Compound & Space group & Theory & Static k value & experimental value \\
\hline
Ga$_{3}$N$_{4}$Sc & Cm & r²SCAN & 11.0 & - \\
KCN3 & P1 & HSE06 & 5.0 & - \\
CdGeK$_{2}$Se$_{4}$ & I$\bar{4}$2m & r2SCANh & 8.5 & - \\
CN$_{2}$Sr & C2/m & r2SCANh & 7.4 & - \\
Ga$_{5}$La$_{3}$O$_{12}$ & Ia$\bar{3}$d & r2SCANh & 13.1 & - \\
Pb4Zr3TiO12 & Pm & r2SCANh & 62.1 & PbZr0.75Ti0.25O3 (alloy): static permittivity = 380 (ceramic, doped with 1 mol% Nb2O5) \\
B$_{8}$CaO$_{16}$Sr$_{3}$ & P$\bar{1}$ & r²SCAN & 6.7 & - \\
Al$_{2}$B$_{2}$O$_{7}$Sr & R32 & PBE0 & 5.2 & - \\
Ga$_{2}$InN$_{3}$ & Cmc2$_{1}$ & r2SCANh & 10.6 & - \\
InSe$_{2}$Tl & Fd$\bar{3}$m & r²SCAN & 35.9 & - \\
Li$_{2}$MgSn$_{2}$Te$_{4}$ & R$\bar{3}$m & r2SCAN+rVV10 & 60.1 & - \\
NdTiTaO6 & P312 & r2SCANh & 29.7 & NdTiTaO6 (alloy, Pnma): static permittivity = 43.1 (95% dense, microwave post resonator) \\